TaWN2 in P-6m2 by r²SCAN => average volume per atom 10.5 Å3/atom
Ga4SiSe4 in I-4 by HSEsol => average volume per atom 23.6 Å3/atom
LiAg3 in Pm-3m by r²SCAN => average volume per atom 16.5 Å3/atom
Hf5ReOs4 in R-3m by GGA-PBEsol => average volume per atom 16.8 Å3/atom
NaHgCdInTe4 in I-4 by r²SCAN => average volume per atom 36.7 Å3/atom
BaFe2Se3 in Pmc21 by r²SCAN => average volume per atom 25.4 Å3/atom [measured: BaFe2Se3 (Pnma): volume = 24.50 Å³/atom (5 K, diffraction)]
NaNiF5 in P212121 by r²SCAN => average volume per atom 11.5 Å3/atom
CaSnTe2 in P4/mmm by r²SCAN+rVV10 => average volume per atom 32.0 Å3/atom
HgCl2 in P63/mmc by HSE06+D3 => average volume per atom 36.1 Å3/atom [measured: HgCl2 (Pnma): volume = 27.37 Å³/atom (diffraction)]
MoTe3O9 in P31c by GGA-PBEsol => average volume per atom 13.8 Å3/atom
ZnTeSeO5 in Cc by r²SCAN+rVV10 => average volume per atom 13.5 Å3/atom
RhSiTe in P21/c by HSEsol => average volume per atom 18.4 Å3/atom